Simulation summary

Within r²SCAN, Ca2BiVO6 [Cmc2_1] is found to have an E_form of -2.70 eV/atom.

Ca2La3Ge3 [P6_3/mcm] was studied in GGA-PBE, where its total magnetic moment per atom equals 0.10 μB/atom.

Within r²SCAN, Yb3Tl2H2 [I4/mmm] is found to have an E_form of -0.64 eV/atom.

Ag2HgSnTe4 [I-4] was studied in HSE, where its calculated minimum vertical gap between the valence and conduction bands equals 0.50 eV.

K2PtTe [Cmcm] was studied in r²SCAN+rVV10, where its mass density equals 5.61 g/cm^3, its energy relative to competing phases equals 170 meV per atom and its atomization energy per atom equals 3.35 eV/atom.

Within r²SCAN+rVV10, elpasolite Cs2NaYBr6 [Fm-3m] is found to have a volume of 35.2 Å3/atom. Experiment gives it a volume of 36.12 Å³/atom (diffraction).

Cs4NaBiSe [R3m] was studied in HSE, where its calculated E_gap equals 0.17 eV.

perovskite KZnF3 [Pm-3m] was studied in HSE06+D3, where its volume equals 13.2 Å3/atom. When KZnF3 (Pm-3m) is measured, the volume is 13.29 Å³/atom (diffraction).

CaIr3BeB [P-6m2] was studied in isotropic Eliashberg theory in PBEsol, where its isotropic Migdal–Eliashberg critical temperature equals 0.2 K.

Ce4MgRh6Ge6 [Im-3m] was studied in r²SCAN (remark: the magnetic order is undecided), where its total magnetic moment per atom equals 0.19 μB/atom.

Within HSE, Sr(OH)2 [P-3m1] is found to have a calculated E_gap of 5.63 eV.

Within r²SCAN+rVV10, BaCaAs [I4/mmm] is found to have a mass density of 4.36 g/cm^3, an atomization energy per atom of 3.68 eV/atom and a DOS at the Fermi level of 0.226 per eV per atom.